Simulation summary

We ran HSE06 on NbCu2 (space group I4/mmm) and found that its volume is 14 Å³/atom.
We ran TM on Ba2FePbO6 (space group Fm-3m) (at p = 3 GPa) (remark: not the ground state) and found that its volume is 14 Å³/atom.
We ran SevenNet-0+D3(BJ) (machine-learned potential) on BeP2 (space group P21/c) (at 5 GPa) and found that its volume is 15 Å³/atom.
We ran PBEsol on La2YMn4Sn4 (space group Immm) (at p = 6 GPa) (remark: not the ground state) and found that its volume is 20 Å³/atom.
We ran TM on Pd3Mg7 (space group Im-3m) and found that its volume is 20 Å³/atom.
When InNiF3 (space group Pm-3m) is calculated with PBEsol+U, the volume is 13 Å³/atom.
When BaTaCoO6 (space group P312) is calculated with PBEsol, the volume is 14 Å³/atom.
We ran PBEsol on Co2N (dicobalt nitride) (space group P4_2/mnm) and found that its volume is 9 Å³/atom. When Co2N (Pnnm) is measured, the volume is 9.52 Å³/atom (diffraction).
We ran PBEsol on Cs2AgBiBr6 (CABB) (space group Fm-3m) (at p = 1.5 GPa) and found that its volume is 33 Å³/atom.
When Hf2Ti4AgSb (space group Pm) is calculated with SG4, the volume is 18 Å³/atom.
We ran EAM (force field) on TiAl2 (space group I4_1/amd) ((001) biaxial strain, ε = +1.5%) and found that its volume is 17 Å³/atom. In the lab, unstrained TiAl2 (Cmmm) shows a volume of 16.09 Å³/atom (diffraction).
We ran PBEsol on MnAuZn6 (space group P4/mmm) (AFM stacking of FM (100) layers) and found that its volume is 14 Å³/atom.
When TiNb2MoS8 (space group Imm2) (at p = 1.5 GPa) is calculated with rev-vdW-DF2, the volume is 18 Å³/atom.
We ran SevenNet-0+D3(BJ) (machine-learned potential) on AgCd2GaSe4 (space group Cm) and found that its volume is 27 Å³/atom.
We ran LDA on CaHgGe (space group P6_3mc) and found that its volume is 22 Å³/atom.
When PtNi4 (space group Immm) is calculated with MACE-MPA-0 (machine-learned potential), the volume is 12 Å³/atom.
We ran SevenNet-l3i5 (machine-learned potential) on orthorhombic lanthanum cuprate ((001) biaxial strain, ε = +3%) and found that its volume is 14 Å³/atom. Measurements on unstrained La2CuO4 (Cmce) find a volume of 13.63 Å³/atom (diffraction).
When Pt3Te2 (space group Cmcm) is calculated with BEEF-vdW, the volume is 21 Å³/atom.
We ran rev-vdW-DF2 on Hf2TiSSe5 (space group P3m1) ((0001) biaxial strain, ε = +1%) and found that its volume is 24 Å³/atom.
We ran PET-OMat-S (machine-learned potential) on Au3InBi (space group P3m1) ((0001) biaxial strain, ε = +3%) and found that its volume is 24 Å³/atom.
We ran SevenNet-0 (machine-learned potential) on In6AlSb7 (space group R3m) and found that its volume is 36 Å³/atom.
We ran r2SCAN+D3(BJ) on CCl2F3I (space group Cmce) and found that its volume is 21 Å³/atom.
When IrRh2Fe3Pd2 (space group Fmmm) is calculated with MACE-MPA-0 (machine-learned potential), the volume is 14 Å³/atom.
We ran PBEsol on Co4Ru5 (space group I4/mmm) and found that its volume is 12 Å³/atom.